## MnFePtCo (space group Pmmm), -1% biaxial strain in the (100) plane
PBE results
density of states within about 0.4 eV of the Fermi energy: 1.205 states/eV per atom
highest spin moment of any atom: 2.951 μ_B
strain energy: 2.099 meV per atom
mean in-plane normal stress in the tension-positive convention: -2.535 GPa

## Co1 In1 Ni1 (space group P3m1, no. 156), with the lattice vectors of CoAgNi
vdW-DF-cx results
density of states within about 0.4 eV of the Fermi energy: 1.181 states/eV per atom
highest spin moment of any atom: 1.438 μ_B

## O8 Ru2 Ti1 W1 (space group P2/m, no. 10)
RPBE results
density of states within about 0.4 eV of the Fermi energy: 0.523 states/eV per atom

## Cu1 Pd1 Sn2 (space group P3̄m1, no. 164)
PBE results
density of states within about 0.4 eV of the Fermi energy: 0.371 states/eV per atom

## LuSbAs (space group C2), -3% uniaxial strain along [010]
RPBE results
density of states within about 0.4 eV of the Fermi energy: 0.241 states/eV per atom

## Co2 Li3 Ni1 O6 (space group C2/m, no. 12), -1.6% equibiaxial strain in (001)
PBEsol results
remark: doubtful
density of states within about 0.4 eV of the Fermi energy: 0.427 states/eV per atom

## Co3 Ni1 Si8 (space group R3̄m, no. 166), -1% equibiaxial strain in (101̄0)
PBE results
density of states within about 0.4 eV of the Fermi energy: 0.272 states/eV per atom
strain energy: 2.381 meV per atom
mean in-plane normal stress in the tension-positive convention: -2.951 GPa

## TiNbN2 (space group R-3m)
PBE results
density of states within about 0.4 eV of the Fermi energy: 0.444 states/eV per atom
energy relative to the ordered P4/mmm structure: -15.82 meV per atom

## ZrTa2N3 (space group C2/m), at 5 GPa
optB88-vdW results
density of states within about 0.4 eV of the Fermi energy: 0.382 states/eV per atom

## C14 Laves phase CaLi2 (space group P63/mmc)
PBE results
density of states within about 0.4 eV of the Fermi energy: 0.711 states/eV per atom

## Ru9 Ta2 W1 (space group P4/mmm, no. 123), +0.5% equibiaxial strain in (001)
PBEsol results
density of states within about 0.4 eV of the Fermi energy: 1.019 states/eV per atom
strain energy: 1.082 meV per atom
mean in-plane normal stress in the tension-positive convention: 2.268 GPa

## Co2 Ni1 P2 Rh1 (space group P6̄2m, no. 189), +1% [0001] uniaxial strain
r2SCAN results
remark: doubtful
density of states within about 0.4 eV of the Fermi energy: 0.596 states/eV per atom
spin polarisation of the electronic states near the Fermi level: -58.45 %

## Ag3CuIn8 (space group C222)
LAK results
density of states within about 0.4 eV of the Fermi energy: 0.336 states/eV per atom

## high-temperature trivanadium pentoxide (space group C2/c, no. 15), -3% equibiaxial strain in (001), other strain components zero
PBEsol results
density of states within about 0.4 eV of the Fermi energy: 0.674 states/eV per atom
spin polarisation of the electronic states near the Fermi level: 55.51 %
highest spin moment of any atom: 1.389 μ_B
mean in-plane normal stress in the tension-positive convention: -12.39 GPa
measured: V3O5 (P2/c): ordered moment 1.28 μB (for V, the largest among four V sites, at 1.5 K, by neutron diffraction, on a powder)

## Ta2MoCo9 (space group R-3m)
PBE results
density of states within about 0.4 eV of the Fermi energy: 0.949 states/eV per atom

## SrInGe (space group Pnma), +2% uniaxial strain along [100]
PBEsol results
density of states within about 0.4 eV of the Fermi energy: 0.352 states/eV per atom
strain energy: 2.144 meV per atom
uniaxial stress (tension positive): 1.424 GPa